First-principles data

crystal; symmetry; case; experiment; functional; remark; result
Ti3GaN2; P63/mmc, hexagonal; at a pressure of 10 GPa; -; MGGAC; -; density of states within about 0.4 eV of the Fermi energy 0.444 states/eV per atom
Pb3Hg2S2Te3; Cm, monoclinic; [010] axis strained uniaxially by -0.8%; -; PBEsol; -; "E(ε) − E(0) 0.252 meV/atom; longitudinal stress in uniaxial tension (+) or compression (−) -0.319 GPa"
HfNb3CN2; Imm2; -; -; PET-OMAD-S (machine-learned potential); -; "G_VRH 130.9 GPa; Hill Young's modulus EH 332.9 GPa; Poisson's ratio νH in the Hill approximation 0.272; vL (polycrystal) 6.579 km/s; shear sound speed (polycrystalline) 3.683 km/s; Debye temperature from elastic constants 529.8 K"
ZrS3; Cmcm; at 1.5 GPa; -; LDA; -; electron effective mass 0.70 mₑ
Ti2V2C3N; R-3m; -; -; HSE06; -; bulk modulus K 319 GPa
YCu2O4; I41/a, tetragonal; +3% biaxial strain parallel to (001); -; PBEsol; -; "density of states within about 0.4 eV of the Fermi energy 0.396 states/eV per atom; spin polarization ratio near the Fermi energy 22.04 %; largest local spin magnetic moment μ_spin 0.235 Bohr magnetons; E(ε) − E(0) 14.70 meV/atom; mean in-plane stress (negative in compression) 7.335 GPa"
Ba2RhPdSn4; Amm2, orthorhombic; -1.5% biaxial strain parallel to (100); -; PBEsol; -; theoretical energy gap 0.00 eV
YbRu3B2; P6/mmm; -; volume 12.89 Å³/atom (diffraction); TPSS; -; volume per atom 12.9 Å^3/atom
monoclinic Ga2S3; Cc; +3.6% biaxial strain in the (001) plane, other dimensions held; -; HSE06; -; "average nearest-neighbor distance ⟨dNN⟩ 2.255 Å; shortest Ga–neighbor distance in the first coordination shell 2.212 Å; longest Ga–X distance (X = first-shell neighbor) 2.366 Å"
strontium sulfide (SrS); Pm-3m, cubic; at a pressure of 3 GPa; -; r2SCAN; -; harmonic average of the effective mass of holes over crystal directions 0.431 mₑ
HfSnPtTe6; Cm, monoclinic; -; -; LDA; doubtful: it includes the strain energy of another functional's geometry; E_f -0.31 eV atom⁻¹
WHf3S4Se4; Cm, monoclinic; Cm ordering, 33% unlike pairs; -; PET-MAD-S 1.6 (machine-learned potential); -; volume per atom 23.1 Å^3/atom